Simulation summary

| Compound | Space group | Case | observed | Functional | Remark | Average volume per atom [Å³ per atom] |
|---|---|---|---|---|---|---|
| ScMg2TaS6 | Fm-3m | - | - | DFT (PBE) | - | 22.9 |
| BiSb | Fm-3m | - | - | PBE+D4 | - | 31.2 |
| titania(B) | C2/m | -3% (001) biaxial strain | unstrained TiO2 (P42/mnm): volume 10.39 Å³/atom (300 K, diffraction) | GFN1-xTB (tight binding) | - | 10.2 |
| 4H-silicon carbide | - | +1.5% (0001) biaxial strain | unstrained SiC (R3m): volume 10.33 Å³/atom (diffraction) | GFN1-xTB (tight binding) | - | 11.6 |
| vanadium(III) chloride | R-3 | 6 GPa | VCl3 (R-3) at ambient pressure: volume 22.62 Å³/atom (diffraction) | PBE+D3(BJ) | - | 18.6 |
| InCoO3 | P6_3/mmc | - | - | MACE-MPA-0 (machine-learned potential) | - | 12.1 |
| calcite-type manganese(II) carbonate | - | - | volume 10.29 Å³/atom (295 K, diffraction) | DFT (PBEsol) | not the ground state | 10.1 |
| RbSnBr2I | P4/mmm | - | - | PBE+D3(BJ) | - | 41.6 |
| hexagonal tungsten disulphide | - | - | volume 17.68 Å³/atom (diffraction) | r²SCAN+rVV10 | - | 18.1 |
| niobium mononitride | I4_1md | - | NbN (Fm-3m): volume 10.57 Å³/atom (diffraction) | DFT-LDA | - | 10.4 |
| wurtzite Si0.5Ge0.5 | - | -4.5% strain applied along the [11-20] axis | - | Tersoff (force field) | - | 20.8 |
| wurtzite beryllium telluride | P6_3mc | -1.5% (0001) biaxial strain | - | PET-MAD-S 1.6 (machine-learned potential) | - | 22.2 |
| Be3MnAu3Li | R3 | - | - | PET-OMat-S (machine-learned potential) | - | 13.4 |
| GaScO3 | Cm | - | - | DFT-LDA | - | 10.9 |
| WSSe | P-6m2 | +2.4% (0001) biaxial strain | - | r²SCAN+D3(BJ) | - | 19.9 |
| AuBiZr2O6 | P4/mmm | - | - | DFT (PBE) | - | 14.0 |
| ZrPtSn | F-43m | - | - | DFT (PBEsol) | - | 21.2 |
| alpha-magnesium orthosilicate | - | 5 GPa | Mg2SiO4 (Pnma) at ambient pressure: volume 10.31 Å³/atom (77 K, diffraction) | rigid-ion Morse (force field) | - | 10.2 |
| CsRbPb2Cl6 | P4/mmm | - | - | DFT (PBEsol) | - | 35.3 |
| InGaS2 | P-6m2 | - | - | PBE+D3(BJ) | - | 23.9 |
| In3GaSbAs3 | R3m | -0.5% biaxial strain in the (0001) plane | - | DFT-LDA | - | 27.5 |
| W3MoS2Se6 | P3m1 | -2% strain applied along the [1-100] axis | - | GFN1-xTB (tight binding) | - | 18.2 |
| ZrSiSe | P4/nmm | - | volume 18.30 Å³/atom (diffraction) | PET-MAD-S 1.6 (machine-learned potential) | - | 18.8 |
| CuAu-ordered GaP0.5As0.5 | P-4m2 | - | - | SevenNet-0 (machine-learned potential) | - | 22.1 |